Calculated properties

## Li4RhH5 [I4/mmm]
r²SCAN results
shear modulus: 36.4 GPa
Young's modulus: 87.9 GPa
Poisson ratio: 0.21
density: 2.73 g/cm³
hydrostatic bulk modulus: 48.5 GPa
universal anisotropy index: 0.42
expt.: Li4RhH5 (orthorhombic, Cmcm): density = 2.895 g/cm³ (single crystal, X-ray density from unit cell, single-crystal X-ray diffraction)

## TiVO4 [Pmn21]
r²SCAN+U results
shear modulus: 62.1 GPa
Young's modulus: 166 GPa
Poisson ratio: 0.34
density: 3.99 g/cm³
hydrostatic bulk modulus: 167 GPa
universal anisotropy index: 0.89

## CaLaCu3 [Cmcm]
r²SCAN results
shear modulus: 16.2 GPa
Young's modulus: 44.1 GPa
Poisson ratio: 0.36
density: 5.61 g/cm³
hydrostatic bulk modulus: 51.3 GPa
universal anisotropy index: 0.19

## LaAsSe [P2_1/m]
r²SCAN+rVV10 results
shear modulus: 43.6 GPa
Young's modulus: 109 GPa
Poisson ratio: 0.25
density: 6.36 g/cm³
hydrostatic bulk modulus: 71.4 GPa
universal anisotropy index: 0.32

## Fe13Ir3 [P4/mmm]
r²SCAN results
shear modulus: 92.6 GPa
Young's modulus: 242 GPa
Poisson ratio: 0.30
density: 10.9 g/cm³
hydrostatic bulk modulus: 206 GPa
universal anisotropy index: 0.50

## CaRu2GeP [I4mm]
r²SCAN results
shear modulus: 72.5 GPa
Young's modulus: 181 GPa
Poisson ratio: 0.25
density: 6.78 g/cm³
hydrostatic bulk modulus: 115 GPa
universal anisotropy index: 0.52

## ZrNi5P2 [Immm]
r²SCAN results
shear modulus: 84.5 GPa
Young's modulus: 223 GPa
Poisson ratio: 0.32
density: 7.63 g/cm³
hydrostatic bulk modulus: 205 GPa
universal anisotropy index: 0.45

## Sc3ZnN [Pm-3m]
r²SCAN results
shear modulus: 92.0 GPa
Young's modulus: 217 GPa
Poisson ratio: 0.18
density: 4.21 g/cm³
hydrostatic bulk modulus: 114 GPa
universal anisotropy index: 0.00

## Sc2FeRh5B2 [P4/mbm]
r²SCAN results
shear modulus: 103 GPa
Young's modulus: 266 GPa
Poisson ratio: 0.29
density: 8.65 g/cm³
hydrostatic bulk modulus: 213 GPa
universal anisotropy index: 0.06

## Ca2LaAg [P4mm]
r²SCAN results
shear modulus: 14.6 GPa
Young's modulus: 36.9 GPa
Poisson ratio: 0.26
density: 3.96 g/cm³
hydrostatic bulk modulus: 25.8 GPa
universal anisotropy index: 0.30

## RbTl2Rh3F12 [R-3m]
r²SCAN results
shear modulus: 15.1 GPa
Young's modulus: 39.4 GPa
Poisson ratio: 0.30
density: 5.86 g/cm³
hydrostatic bulk modulus: 30.3 GPa
universal anisotropy index: 2.6

## LaIr4B4 [P4_2/n]
r²SCAN results
shear modulus: 92.0 GPa
Young's modulus: 245 GPa
Poisson ratio: 0.33
density: 13.4 g/cm³
hydrostatic bulk modulus: 241 GPa
universal anisotropy index: 0.13

## CaPtAl11 [C2/m]
r²SCAN results
shear modulus: 37.0 GPa
Young's modulus: 97.5 GPa
Poisson ratio: 0.32
density: 3.97 g/cm³
hydrostatic bulk modulus: 88.0 GPa
universal anisotropy index: 0.45

## Sc2FeAl8 [P4/mmm]
r²SCAN results
shear modulus: 77.7 GPa
Young's modulus: 184 GPa
Poisson ratio: 0.18
density: 3.30 g/cm³
hydrostatic bulk modulus: 96.2 GPa
universal anisotropy index: 0.03

## Y5AgAl4 [P4/mmm]
r²SCAN results
shear modulus: 36.3 GPa
Young's modulus: 92.3 GPa
Poisson ratio: 0.27
density: 4.66 g/cm³
hydrostatic bulk modulus: 67.2 GPa
universal anisotropy index: 2.5

## YAgZn3 [Cmcm]
r²SCAN results
shear modulus: 15.7 GPa
Young's modulus: 44.3 GPa
Poisson ratio: 0.41
density: 7.01 g/cm³
hydrostatic bulk modulus: 86.2 GPa
universal anisotropy index: 4.4

## PdCrGeO6 [P4_2nm]
r²SCAN results
shear modulus: 108 GPa
Young's modulus: 283 GPa
Poisson ratio: 0.31
density: 6.18 g/cm³
hydrostatic bulk modulus: 247 GPa
universal anisotropy index: 2.1

## CoPO4 [Cmcm]
r²SCAN+U results
shear modulus: 72.6 GPa
Young's modulus: 176 GPa
Poisson ratio: 0.21
density: 4.01 g/cm³
hydrostatic bulk modulus: 95.6 GPa
universal anisotropy index: 0.39

## NdAuSb [P6_3/mmc]
r²SCAN results
shear modulus: 38.2 GPa
Young's modulus: 98.1 GPa
Poisson ratio: 0.28
density: 9.89 g/cm³
hydrostatic bulk modulus: 72.9 GPa
universal anisotropy index: 0.35

## GaTe [R-3m]
r²SCAN+rVV10 results
shear modulus: 17.4 GPa
Young's modulus: 42.7 GPa
Poisson ratio: 0.23
density: 5.39 g/cm³
hydrostatic bulk modulus: 23.2 GPa
universal anisotropy index: 1.7
expt.: GaTe (C2/m): bulk modulus = 30 GPa (lattice constants under pressure); GaTe (monoclinic, C2/m): density = 5.44 g/cm³

## La2AuAl6Ge4 [R-3m]
r²SCAN results
shear modulus: 47.6 GPa
Young's modulus: 120 GPa
Poisson ratio: 0.26
density: 5.52 g/cm³
hydrostatic bulk modulus: 83.0 GPa
universal anisotropy index: 0.35

## Sr8In2Ge [C2/m]
r²SCAN results
shear modulus: 13.5 GPa
Young's modulus: 33.2 GPa
Poisson ratio: 0.23
density: 3.81 g/cm³
hydrostatic bulk modulus: 19.9 GPa
universal anisotropy index: 0.96

## GaPSe4 [I-4]
r²SCAN+rVV10 results
shear modulus: 16.7 GPa
Young's modulus: 41.3 GPa
Poisson ratio: 0.24
density: 4.48 g/cm³
hydrostatic bulk modulus: 24.5 GPa
universal anisotropy index: 2.7

## In2MoO4(TeO3)2 [P21/c]
r²SCAN+rVV10 results
shear modulus: 29.6 GPa
Young's modulus: 76.2 GPa
Poisson ratio: 0.29
density: 6.12 g/cm³
hydrostatic bulk modulus: 53.5 GPa
universal anisotropy index: 1.3